Q: What does DFT (PBEsol) give for copper lead telluride (Cu₂PbTe₃) [Imm2, no. 44] (remark: without LO-TO splitting)?
A: The highest zone-center phonon frequency is 186 cm-1.

Q: What does PET-OMAD-S+D3(BJ) (machine-learned potential) give for HfW2Se8 [P-3m1] (remark: without LO-TO splitting)?
A: The highest zone-center phonon frequency is 335 cm-1.

Q: What does PET-MAD-S 1.6 (machine-learned potential) give for Ru₂LaGeSi [I4mm, no. 107] (remark: without LO-TO splitting)?
A: The highest zone-center phonon frequency is 343 cm-1.

Q: What does SevenNet-l3i5 (machine-learned potential) give for TiV2NbO8 [C222] (remark: without LO-TO splitting)?
A: The highest zone-center phonon frequency is 759 cm-1.

Q: What does r2SCAN+D3(BJ) give for C28H30O2S2 [P-1] (at 1.5 GPa) (remark: without LO-TO splitting)?
A: The highest zone-center phonon frequency is 3213 cm-1.

Q: What does r2SCAN meta-GGA give for intermetallic TiFe₂Al [P4/mmm, no. 123] (-1.5% equibiaxial strain in (100)) (remark: doubtful: the run may have ended in a false, metastable or unconverged electronic or spin state; without LO-TO splitting)?
A: The highest zone-center phonon frequency is 341 cm-1.

Task: estimate the PBE0-1/3 result for sodium molybdenum oxide (Na₂Mo₂O₇) [P1̄, no. 2] (remark: without LO-TO splitting).
Answer: highest zone-center phonon frequency 1043 cm-1

Q: What does HSE06 hybrid DFT give for intermetallic PdCo₂Sn₄ [C2/m, no. 12] (remark: without LO-TO splitting)?
A: The highest zone-center phonon frequency is 245 cm-1.

Task: estimate the PET-MAD-S 1.6 (machine-learned potential) result for calcium molybdenum selenide (CaMoSe₄) [I4₁/a, no. 88] (remark: without LO-TO splitting).
Answer: highest zone-center phonon frequency 346 cm-1

Q: What does SevenNet-l3i5+D3(BJ) (machine-learned potential) give for B₄NP₂As [Pmm2, no. 25] (remark: without LO-TO splitting)?
A: The highest zone-center phonon frequency is 1090 cm-1.

Q: What does MACE-MPA-0 (machine-learned potential) give for Co2Zn2SnSi [Amm2] (remark: without LO-TO splitting)?
A: The highest zone-center phonon frequency is 299 cm-1.

Task: estimate the PET-MAD-S 1.6 (machine-learned potential) result for Ca4P2BrI [R-3m] (remark: without LO-TO splitting).
Answer: highest zone-center phonon frequency 311 cm-1

Task: estimate the PET-OMAD-S (machine-learned potential) result for intermetallic Al₄W₅ [P3̄m1, no. 164] (remark: without LO-TO splitting).
Answer: highest zone-center phonon frequency 363 cm-1

Q: What does rVV10 give for C₇H₉N [C2/c, no. 15] (remark: without LO-TO splitting)?
A: The highest zone-center phonon frequency is 3065 cm-1.

Q: What does r2SCAN+D3(BJ) give for CO₂ [Pbcn, no. 60] (pressure: 4 GPa) (remark: without LO-TO splitting)?
A: The highest zone-center phonon frequency is 2423 cm-1.
In experiments on CO2 (alpha-CO2 (cubic), Pa-3), the highest zone-centre phonon is 2344 cm⁻¹ (film, 65 K, infrared transmission spectroscopy).

Task: estimate the EAM (force field) result for intermetallic Ag₇Al₃ [C2/m, no. 12] (remark: without LO-TO splitting).
Answer: highest zone-center phonon frequency 241 cm-1